- Ba2CoAl (R3m): r2SCAN bulk modulus 16 GPa
- FeMnNi3 (Cmcm): PBEsol (remark: doubtful: the run may have ended in a false, metastable or unconverged electronic or spin state) net magnetic moment 1.60 μB/atom
- CClN (I4mm), at 4 GPa: DD-RSH-CAM calculated band gap 8.26 eV
- Zr4Pd5In (P4/mmm), +2% uniaxial strain along [110], other dimensions held: HSE06 calculated band gap 0.00 eV
- SiSn (P3m1), -1.5% biaxial strain in the (0001) plane: B1WC calculated smallest direct gap 1.429 eV
- Ag2B2S3Se (P1), P1 order with 42% unlike pairs: PBEsol (remark: doubtful) hole mass (harmonic mean over directions) 0.788 m_e
- Ti4VGe3 (I4/mcm), +1.2% uniaxial strain along [110]: PBEsol density of states within about 0.4 eV of the Fermi level 0.884 states/eV per atom, energy relative to the unstrained cell 1.835 meV/atom, uniaxial stress, positive in tension 3.343 GPa
- B20 MnGe, +2% biaxial strain in the (111) plane: SevenNet-0 (machine-learned potential) volume 13.8 Å³/atom
- ZrMoSiC3 (P3m1): mBEEF (remark: doubtful: it includes the strain energy of another functional's geometry) formation energy 0.09 eV/atom
- MnTiF6 (R-3): PBEsol elastic constant C44 24.30 GPa, largest spin moment on one atom 4.288 μB, Poisson's ratio (Hill average) -0.038, longitudinal speed of sound in a polycrystal 3.470 km/s, transverse speed of sound in a polycrystal 2.498 km/s, elastic Debye temperature 329.5 K
- C22H24S2 (P-1), at 1.5 GPa: r2SCAN+D3(BJ) volume 8.3 Å³/atom; vs measured: C22H24S2 (P-1) at ambient pressure: volume 9.79 Å³/atom (300 K, diffraction)
- Ga2In2Te5Se (P1): PBEsol mean electron effective mass 0.08 m_e